| formula | space group | system | theory | remark | result | experiment |
|---|---|---|---|---|---|---|
| magnesium tin oxide MgSn<sub>2</sub>O<sub>5</sub> | Cmcm | - | MACE-MPA-0 (machine-learned potential) | - | ΔH<sub>f</sub> -2.1 eV per atom | - |
| rock-salt ZrN | - | +2% biaxial strain in the (001) plane | PET-MAD-S 1.6 (machine-learned potential) | - | atomic volume 13 Å3/atom | unstrained ZrN (Fm-3m): volume = 11.99 Å³/atom (diffraction) |
| PdTeSe | P21/c | - | DFT-LDA | - | mean density of states in a window of roughly ±0.4 eV centred on E<sub>F</sub> 0.564 states/eV per atom | - |
| magnesium cadmium zinc selenide MgCdZn<sub>2</sub>Se<sub>4</sub> | Pm | - | DFT (PBEsol) | doubtful | static relative permittivity 10 | - |
| NaAgCl2 | P4/mmm | - | WC | - | calculated direct band gap 3.265 eV | - |
| scandium indium nitride Sc<sub>4</sub>InN<sub>5</sub> | R-3m | +1% biaxial strain in the (0001) plane | MACE-MPA-0 (machine-learned potential) | - | strain energy per atom 3.278 meV per atom; avg. in-plane stress (+ = tension) 4.377 GPa | - |
| niobium sulfide NbS<sub>2</sub> | - | 2D sheet, on the lattice of NbSe2 | DFT (PBEsol) | - | mean density of states in a window of roughly ±0.2 eV centred on E<sub>F</sub> 0.946 states/eV per atom | - |
| Li2FeO3 | C2/m | +2% biaxial strain in the (001) plane | vdW-DF | - | calculated bandgap 0.0 eV | - |
| Na<sub>3</sub>F<sub>2</sub>Cl | Immm | Immm order | r2SCAN meta-GGA | - | atomic volume 16 Å3/atom | - |
| Cd3ZnS4 | Cmmm | on the lattice of Cd3ZnSe4 | DFT (PBEsol) | doubtful: the gap is so narrow that the bands may be inverted | directionally averaged hole effective mass (harmonic mean) 0.670 m0 | - |
| WS3 | P4/nmm | at 1.5 GPa | GFN1-xTB (tight binding) | doubtful: it relaxed to a cell whose proportions differ from the given one's by over 8% | atomic volume 26 Å3/atom | - |
| barium strontium hafnium oxide Ba<sub>2</sub>SrHf<sub>3</sub>O<sub>9</sub> | Cmmm | - | DFT (PBEsol) | - | atomic volume 14 Å3/atom | - |